Computed values

Within DFT (PBEsol), delafossite CuScO2 (R-3m) is found to have a mean electron effective mass of 0.65 electron masses.

Ga3Zn (Pm-3m) was studied in PET-OMat-S (machine-learned potential) (remark: without LO-TO splitting), where its highest zone-center phonon frequency equals 130 cm⁻¹.

In2SbAs (P-4m2, No. 115) was studied in DFT (PBE), where its energy relative to the I-42d structure equals 13.22 meV/atom.

Within vdW-DF-cx, stannite Cu2MnSnS4 (I-42m) is found to have a density of states within about 0.2 eV of the Fermi level of 0.141 states/eV per atom, a spin polarisation near the Fermi level of 19.58 % and a largest spin moment on one atom of 4.099 μB. In the lab, it shows an ordered moment of 4.28 μB (for Mn, at 2 K, by neutron diffraction, on a single crystal).

Within PET-OMat-S (machine-learned potential), a sheet of GeBiSbTe4 (+2% uniaxial strain in its plane, at right angles to a shortest lattice vector) is found to have an energy relative to the unstrained cell of 1.602 meV/atom and a uniaxial stress, positive in tension of 1.068 N/m.

Cd7S5Se2 (I-4m2, No. 119) was studied in DFT (PBEsol), where its formation energy equals -0.6 eV per atom.

Within GFN1-xTB (tight binding), Sn2Si3 (Imm2, No. 44) (+1% biaxial strain in the (100) plane) is found to have an energy relative to the unstrained cell of 2.225 meV/atom and a mean in-plane stress, positive in tension of 1.254 GPa.

Within MACE-MPA-0 (machine-learned potential), Co3Au3Sn2 (Amm2) (-1% uniaxial strain along [100]) is found to have a volume of 17 Å³ per atom.

Within DFT (PBE), AlGaP2 (R3m, No. 160) (+3% biaxial strain in the (11-20) plane) (remark: doubtful) is found to have a mean electron effective mass of 0.36 electron masses.

Zr2SrBaO6 (Amm2, No. 38) was studied in DFT (PBEsol), where its volume equals 14 Å³ per atom.

Hf6C5N (P-3m1) was studied in r2SCAN meta-GGA (remark: doubtful), where its lattice constant c equals 15.97 Å.

Within DFT (PBE), tetragonal WO3 (P4/ncc, No. 130) (+3% biaxial strain in the (100) plane, other dimensions held) is found to have an energy relative to the unstrained cell of 15.48 meV/atom and a mean in-plane stress, positive in tension of 6.682 GPa.